When ThBi2O4F2 (C2/m) is calculated with r²SCAN, the formation energy is -2.7 eV atom⁻¹.

We ran HSE06+D3 on HgBaSiTe4 (I-4) and found that its calculated band gap is 0.6 eV.

We ran r2SCAN+rVV10 on Ag2NaPS4 (I-42m) and found that its formation energy is -0.5 eV atom⁻¹.

We ran r²SCAN on Ir2NbTa (P4/mmm) and found that its V/N is 16 Å3/atom.

We ran r2SCAN+rVV10 on Cu3TlBr4 (I-42m) and found that its V/N is 25 Å3/atom.

When copper(I) sulfate (Fddd) is calculated with PBE, the mass density is 3.65 g/cm³, the energy above the convex hull of competing phases is 28 meV per atom and the crystal binding energy relative to isolated atoms is 4.08 eV atom⁻¹. As measured, it has a density of 3.605 g/cm³.

We ran HSE06 on silver hydrosulfide (Fdd2) and found that its calculated smallest valence-to-conduction band separation at the same k-point is 3.23 eV.

We ran r2SCAN+rVV10 on AuCoSe2Br4 (Cc) and found that its mass density is 5.61 g/cm³, its energy above the convex hull of competing phases is 80 meV per atom and its crystal binding energy relative to isolated atoms is 2.77 eV atom⁻¹.

We ran r²SCAN on YbSi2 (P6/mmm) and found that its formation energy is -0.5 eV atom⁻¹.

When α-GeTe (R3m) is calculated with PBEsol, the V/N is 26 Å3/atom. In experiments on GeTe (Fm-3m), the volume is 26.81 Å³/atom (diffraction).

We ran r²SCAN on Cu4PbSrO4 (C2) (NSP calculation) and found that its modulus of rigidity is 12 GPa and its elastic modulus (E) is 34 GPa.

When V3HBr5 (Cmcm) is calculated with r2SCAN+U+rVV10 (remark: the magnetic order is undecided), the magnetic moment per atom is 0.3 μ_B/atom.

When Ni2Re4Ti3 (I4/mmm) is calculated with r²SCAN, the energy released upon reaction with solid Mg is 0.00 eV atom⁻¹.

We ran r2SCAN+rVV10 on Ga6SrBaTe8 (R-3m) and found that its magnetic moment per atom is 0.0 μ_B/atom.

When potassium triselenide (Cmc21) is calculated with PBE, the formation energy is -0.8 eV atom⁻¹.

We ran r2SCAN+rVV10 on tantalum dioxyfluoride (Pmma) and found that its magnetic moment per atom is 0.0 μ_B/atom.

When PbTl2O2 (Pna21) is calculated with r2SCAN+rVV10, the modulus of rigidity is 13 GPa and the elastic modulus (E) is 34 GPa.

When Sr2BN2Br (R-3m) is calculated with HSE06, the calculated smallest valence-to-conduction band separation at the same k-point is 4.02 eV, the mass density is 3.73 g/cm³ and the energy above the convex hull of competing phases is -52 meV per atom. Experiment gives Sr2BN2Br (trigonal) a density of 3.77 g/cm³ (X-ray density).

When BeNbBr6 (P1) is calculated with HSE06, the calculated smallest valence-to-conduction band separation at the same k-point is 1.02 eV.

When AgBi2O2Br3 (I4/mmm) is calculated with r2SCANh, the V/N is 23 Å3/atom.

When Hg2TeSe (R3m) is calculated with r2SCAN+rVV10, the mass density is 7.92 g/cm³, the energy above the convex hull of competing phases is 28 meV per atom, the crystal binding energy relative to isolated atoms is 1.85 eV atom⁻¹ and the N(EF) is 0.02 per eV per atom.

When InHf3N (Pm-3m) is calculated with PBE, the magnetic moment per atom is 0.0 μ_B/atom.

When HgIn2S4 (Fd-3m) is calculated with PBE, the magnetic moment per atom is 0.0 μ_B/atom.

We ran r2SCAN with spin-orbit coupling on PbHgCs2 (Cmcm) and found that its r2SCAN spin splitting at the valence band maximum is 0.000 meV, its αR (VBM, r2SCAN) is 0.00 eV Å, its r2SCAN spin splitting at the conduction band minimum is 0.000 meV, its Rashba parameter at the conduction band minimum (r2SCAN) is 0.00 eV Å and its valley splitting Δv of the valence band edge at the r²SCAN level is 0.000 meV.

We ran r2SCANh on Al4BaS7 (Cmm2) and found that its magnetic moment per atom is 0.0 μ_B/atom.

When NH4Cl3 (R3m) is calculated with rev-vdW-DF2, the mass density is 1.88 g/cm³.

When vacancy-ordered double perovskite rubidium hexabromoplatinate is calculated with HSE06, the calculated band gap is 2.1 eV.

We ran r²SCAN on Ti2MnO4 (Fd-3m) (remark: the magnetic order is undecided) and found that its largest atomic magnetic moment is 3.86 μB, its saturation magnetization is 0.45 T and its unsigned degree of spin polarisation at EF is 93 %.

We ran r2SCAN+rVV10 on HgBaSe2 (Pmc21) and found that its mass density is 6.63 g/cm³, its energy above the convex hull of competing phases is -15 meV per atom and its crystal binding energy relative to isolated atoms is 3.46 eV atom⁻¹.

When ThPS (P4/nmm) is calculated with r2SCAN+rVV10, the magnetic moment per atom is 0.0 μ_B/atom.

When Ba7Ga2Sb6 (R3) is calculated with r²SCAN, the V/N is 38 Å3/atom.

We ran r²SCAN on WKSbO6 (Ima2) and found that its ion-clamped dielectric constant (r²SCAN) is 3.65.